Calculated properties

## orthorhombic PbSn3O8 in Cmmm
PBEsol results
bulk elastic modulus: 174 GPa

## rhombohedral Cd2Hg2SeTe3 in R3m
Stillinger-Weber (force field) results
bulk elastic modulus: 45 GPa

## cubic ordered In0.75Ga0.25P in P-43m
PET-MAD-S 1.6+D3(BJ) (machine-learned potential) results
bulk elastic modulus: 70 GPa

## tetragonal Hf2TiNbO8 in I-4m2
MACE-MPA-0 (machine-learned potential) results
bulk elastic modulus: 254 GPa

## orthorhombic Hf2Co3GeSi3 in Amm2
MACE-MPA-0 (machine-learned potential) results
bulk elastic modulus: 163 GPa

## orthorhombic SnGeSi4 in C2221
PET-OMAD-S (machine-learned potential) results
bulk elastic modulus: 73 GPa

## NaLiTaNbO6 in R3
MACE-MPA-0 (machine-learned potential) results
bulk elastic modulus: 98 GPa

## orthorhombic Mg3AsSb in Pmm2
PET-MAD-S 1.6 (machine-learned potential) results
bulk elastic modulus: 42 GPa

## Co3AlFe2 in P-3m1
PET-OMat-S (machine-learned potential) results
bulk elastic modulus: 187 GPa

## monoclinic ordered Sc0.5In0.5N in C2/m
PBE results
bulk elastic modulus: 182 GPa

## cubic ordered Al0.75In0.25 in Pm-3m
PET-MAD-S 1.6 (machine-learned potential) results
bulk elastic modulus: 75 GPa

## tetragonal BaSrTiO4 in I4mm
PBEsol results
bulk elastic modulus: 124 GPa

## rhombohedral Sc2O3 in R-3c
PBEsol results
bulk elastic modulus: 187 GPa
expt.: Sc2O3 (Ia-3): bulk modulus = 189 GPa (powder, equation of state)

## cubic ordered Al0.25Ga0.75Sb in P-43m
PBEsol results
bulk elastic modulus: 53 GPa

## monoclinic Al5AsSbP3 in Pm
PET-OMAD-S (machine-learned potential) results
bulk elastic modulus: 71 GPa

## YSc4N5 in I4/m
MACE-MPA-0 (machine-learned potential) results
bulk elastic modulus: 177 GPa

## cubic Sn3ZnO4 in Pm-3m
MACE-MPA-0 (machine-learned potential) results
bulk elastic modulus: 99 GPa

## In4Al4P4SbAs3 in Cm
SevenNet-l3i5 (machine-learned potential) results
bulk elastic modulus: 57 GPa

## cubic ordered CdTe0.25Se0.75 in P-43m
PBE results
bulk elastic modulus: 43 GPa

## trigonal ordered CdS0.5Te0.5 in P3m1
PBE results
bulk elastic modulus: 42 GPa

## rhombohedral CuCrAsBr in R3m
PET-OMat-S (machine-learned potential) results
bulk elastic modulus: 51 GPa

## orthorhombic Mg6As2BiSb in Fmm2
SevenNet-0 (machine-learned potential) results
bulk elastic modulus: 39 GPa

## HgZnSeTe in P3m1
PBE results
bulk elastic modulus: 42 GPa

## monoclinic Zr4NbN5 in C2/m
PET-OMat-S (machine-learned potential) results
bulk elastic modulus: 247 GPa